DFT results

r2SCAN meta-GGA run on La3Ga in Pm-3m finished: magnetic moment per atom = 0.00 Bohr magnetons per atom
r2SCAN meta-GGA run on W2InNaO8 in P2/c, monoclinic finished: mass density = 7.10 g/cm³, decomposition energy (negative if stable) = -31 meV per atom, atomisation energy per atom = 5.78 eV atom⁻¹ [lab value: density = 7.01 g/cm³ (single crystal)]
HSE06 hybrid DFT run on CsAsSe3 in P2_1/c, monoclinic finished: computed smallest valence-to-conduction band separation at the same k-point = 2.22 eV
r2SCAN+rVV10 run on MgAl2S4 in R-3m finished: volume = 20.5 Å³ per atom [lab value: MgAl2S4 (Pnma): volume = 19.10 Å³/atom (diffraction)]
r2SCAN+rVV10 run on C11b CuZr2 finished: mass density = 7.12 g/cm³, decomposition energy (negative if stable) = -22 meV per atom, atomisation energy per atom = 5.49 eV atom⁻¹, N(EF) = 0.52 per eV per atom
DFT (PBEsol) run on Rh2As in Pnma finished: E_f = -0.40 eV atom⁻¹
r2SCAN+rVV10 run on In4HgTe2Se in Cm, monoclinic finished: E_f = -0.27 eV atom⁻¹
HSEsol run on Sn4TiCa7Se16 in C2/m, monoclinic finished: mass density = 4.55 g/cm³, decomposition energy (negative if stable) = 64 meV per atom
r2SCAN+rVV10 run on In2Hg3Se6 in C2, monoclinic finished: B0 = 36 GPa
r2SCAN meta-GGA run on delta-Al3FeSi2 in Pbcn, orthorhombic, C interstitial finished: binding energy of a single interstitial C atom = -1.29 eV, relaxation volume Ω_rel of an interstitial carbon atom = 6.8 Å3, difference in total cell magnetic moment (with minus without one interstitial C atom) = 0.00 μ_B
r2SCAN+rVV10 run on MoTa16Cr15O88 in R3m, rhombohedral finished: volume = 14.1 Å³ per atom
PET-MAD, on structures that it relaxed and DFT didn't run on perovskite IrCaO3, (0 1 0)-oriented surface (remark: on the O side of (010), O next to Ir, H to O) finished: co-adsorption energy of neighbouring H2O fragments from a machine-learning interatomic potential at its own optimised geometries = -1.56 eV
r2SCAN meta-GGA run on TlRh2Sc in Fm-3m, cubic, (1 0 0)-oriented surface finished: E_vac − EF = 3.73 eV
HSE06 hybrid DFT run on ScLiSi2O6 in C2/c, monoclinic finished: computed smallest valence-to-conduction band separation at the same k-point = 7.23 eV
r2SCAN meta-GGA run on Ti4CaN5 in I4/m, tetragonal finished: shear modulus = 175 GPa, modulus of elasticity = 424 GPa
r2SCAN+U+rVV10 run on Mo2MgO4 in Fd-3m, cubic, (1 1 1)-oriented surface finished: E_surf = 2.05 J/m²